Simulation summary

1. GaAl3PAs3 (11-20) surface (No. 160), film thickness 10.0 Å: r2SCAN ionization potential (IP) 5.60 eV
2. w-AlN (10-10) surface, film thickness 16.2 Å: PBEsol ionization potential (IP) 5.72 eV; vs observed: AlN (P63mc): ionisation energy = 9.5 eV (air-exposed epitaxial film, unchanged after sputter and anneal, synchrotron ARUPS)
3. B2 NiAl (Pm-3m), (110) surface, 12.3 Å film: PBEsol (remark: doubtful: it includes the strain energy of another functional's geometry) surface energy γ 1.85 J/m2
4. CsBSe3 (No. 14): PBE mean atomic volume 30.9 A^3/atom; vs observed: volume = 28.56 Å³/atom (diffraction)
5. Sc2Al (No. 194): LDA density of states within about 0.2 eV of the Fermi energy 1.365 states/eV per atom
6. Pb2HfTiO6 (No. 107), indium-for-lead substitution, substituted fraction x = 1/8: r2SCAN (remark: doubtful) maximum local spin moment 0.176 μ_B
7. Na4H3F (P4/mmm), (110) surface, 11.8 Å film: WC (remark: doubtful: the pseudopotential, basis or grid may have caused an error) theoretical direct band gap 3.853 eV
8. wurtzite InSb (10-10) surface (No. 186), film thickness 15.9 Å: PBE ionization potential (IP) 4.50 eV; vs observed: InSb (F-43m): ionisation energy = 4.77 eV (photothreshold)